Crystal; Symmetry; System; Theory; Remark; Result; experiment
tetragonal BaTiO3; P4mm; on the lattice of PbTiO3; GW (G0W0 from PBE); -; calculated electronic band gap 3.6 eV; unstrained BaTiO3 (tetragonal, P4mm): band gap = 3.3 eV
H8Li2TiZn; No. 2; uniaxial strain ε = -1.5% along [001]; GGA-PBEsol; -; "d_max from H to its first coordination shell 2.345 Å; mean transverse strain ε_trans 0.223 %"; -
ordered ZnS0.5Se0.5; No. 160; under 3 GPa pressure; GGA-PBE; -; static k value 10; -
ordered Hf0.5Ti0.5Si2; No. 22; -; optB88-vdW; doubtful: it includes the strain energy of another functional's geometry; formation energy per atom -0.4 eV/atom; -
Al5Co2Cu; No. 6; -; rSCAN; -; calculated electronic band gap 0.0 eV; -
wurtzite ZnO; P63mc; -1.2% uniaxial strain along [0001]; Tersoff (force field); without LO-TO splitting; ω_max(Γ) 666 cm⁻¹; unstrained ZnO (P63mc): highest zone-centre phonon = 551.7 cm⁻¹ (single crystal, 10 K, inelastic neutron scattering)
Fe; No. 225; -; MACE-MPA-0 (machine-learned potential); -; "polycrystalline longitudinal sound velocity 4.277 km s⁻¹; S-wave velocity of the polycrystalline material 2.898 km s⁻¹; Debye temperature derived from elastic moduli 432.7 K"; "Fe (Im-3m): longitudinal speed of sound = 5950 m/s (298 K, electrolytic iron), transverse speed of sound = 3.23 km/s (polycrystal, 293 K); Fe (phase not stated): Debye temperature = 453 K (32 to 95 K, calorimetric, fit over the temperature range)"
TiGeO4; Cmmm; -; GGA-PBE; -; mean atomic volume 10 Å^3/atom; -
C3Ge3Sn2; No. 156; -; PET-OMat-S (machine-learned potential); -; mean atomic volume 17 Å^3/atom; -
C5Ta8; No. 166; -; AM05; doubtful: it includes the strain energy of another functional's geometry; formation energy per atom -0.6 eV/atom; -
ordered Ba0.5Sr0.5HfO3; No. 225; -; GGA-PBE; doubtful; direction-averaged hole mass m_h (harmonic mean) 1.242 m_0; -
C2NbW; No. 123; -; r²SCAN; -; incompressibility 351 GPa; -
cubic La2O3; Ia-3; +0.8% biaxial strain in the (111) plane; GGA-PBEsol; -; calculated E_g^dir 3.575 eV; La2O3 (C-form, Ia-3): optical gap = 5.6 eV (film, onset of strong absorption, UV absorption edge)
cubic AsGa; -; uniaxial strain ε = -3% along [111]; GGA-PBE; -; "E_strained − E_unstrained 8.392 meV per atom; axial stress under uniaxial loading (tensile positive) -3.678 GPa"; -
O2PbSn; -; 2D form, uniaxial ε = +0.75% along the shortest lattice translation; HSE; doubtful: the step to a band edge, which was taken from another method's bands, may not hold here; calculated electronic band gap 3.3 eV; -
Cu3In2O6Sc; No. 164; -; PBEsol+U; -; "direction-averaged hole mass m_h (harmonic mean) 5.309 m_0; G_VRH 34.86 GPa; Young's modulus (Voigt–Reuss–Hill average) 96.16 GPa; stiffness matrix element C11 183.8 GPa; stiffness matrix element C12 74.05 GPa"; -
CoMgO2; No. 156; -; rigid-ion Morse (force field); not the ground state; stiffness matrix element C44 39.99 GPa; -
Fe2PtNi5; Pmm2; -; GGA-PBEsol; -; net magnetic moment μ 1.2 μ_B/atom; -
ordered Hf0.5Zr0.5O2; No. 115; -1% equibiaxial strain in (001); GGA-PBE; -; "E_strained − E_unstrained 3.951 meV per atom; direction-averaged in-plane stress σ_ip (positive for tension) -5.617 GPa"; -
Br6K2Se; No. 225; uniaxial strain ε = +1% along [110]; LDA; doubtful; average electron effective mass 0.26 m_0; -
MoSeTe; -; 2D form; r²SCAN; -; in-plane ⟨Y_2D⟩ 92.29 N/m; -
CdHg5S6; Pm; -0.75% biaxial strain in the (001) plane; PET-OMat-S (machine-learned potential); -; mean atomic volume 27 Å^3/atom; -
Bi2GdPt2Y; No. 160; -; PET-OMat-S (machine-learned potential); -; mean atomic volume 26 Å^3/atom; -
GaInS3; No. 155; -; LDA; -; incompressibility 92 GPa; -
C2SiTa; No. 156; -1.2% equibiaxial strain in (0001); GGA-PBEsol; -; (0001) out-of-plane strain 0.665 %; -
monoclinic InSe; -; under 1 GPa pressure; r2SCAN+rVV10; without LO-TO splitting; ω_max(Γ) 223 cm⁻¹; InSe (γ (3R), R3m) at ambient pressure: highest zone-centre phonon = 225 cm⁻¹ (single crystal, A1 nonpolar mode, Raman scattering)
CdMoO6Te; -; 2D form, uniaxially strained in-plane by -3%, normal to a shortest lattice vector; LDA; -; electron affinity 5.2 eV; -
B2 MnNi; No. 221; same cell size and shape as NiAl; GGA-PBEsol; -; "mean nearest-neighbor separation 2.479 Å; average of the 8 shortest interatomic distances from the Mn site 2.479 Å"; -
CGe2Si2; No. 160; under 1 GPa pressure; GGA-PBE; -; "cell parameter a 3.599 Å; lattice constant c 45.64 Å; mass density 4.154 g/cm^3; mean nearest-neighbor separation 2.147 Å; average of the 4 shortest interatomic distances from the C site 2.098 Å"; -
CuY; No. 221; -; GGA-PBE; -; "average DOS within approximately ±0.2 eV of the Fermi level 0.602 states/eV per atom; mean magnitude of the group velocity on the Fermi surface 5.661 10⁵ m/s; G_VRH 35.38 GPa; Young's modulus (Voigt–Reuss–Hill average) 90.62 GPa; stiffness matrix element C11 114.5 GPa; stiffness matrix element C12 46.00 GPa"; C11 = 116 GPa, C12 = 48.4 GPa (300 K, experiment quoted from Morris et al. 2004)
O6RuSnSr2; No. 87; -; MACE-MPA-0 (machine-learned potential); -; lowest q = 0 optical phonon frequency ν_opt (minus sign if imaginary) -71.01 cm⁻¹; -
In4AlPSb4; P4mm; at 4 GPa; RPBE; -; average DOS within approximately ±0.2 eV of the Fermi level 0.506 states/eV per atom; -